| compound | space group | case | method | linewidth of each of the two Ce(III) emission sub-bands at 300 K [meV] |
|---|---|---|---|---|
| CaAl2O4 | P21/m | - | a calculation of Ce³⁺'s light (r²SCAN+U ΔSCF and a learned potential's force constants) | 270 |
| Ca3Gd9Al13Si7O44N4 | C2 | - | a calculation of Ce³⁺'s light (PBEsol ΔSCF and a learned potential's force constants) | 265 |
| Cs2NaGdHF5 | Amm2 | site: Gd1 | a calculation of Ce³⁺'s light (r²SCAN+U ΔSCF and a learned potential's force constants) | 342 |
| Br$_6$Cs$_2$NaY | I4/m | - | a calculation of Ce³⁺'s light (r²SCAN+U ΔSCF and a learned potential's force constants) | 124 |
| La₂LuMgSi₂O₉F | P1 | - | a calculation of Ce³⁺'s light (r²SCAN+U ΔSCF and a learned potential's force constants) | 214 |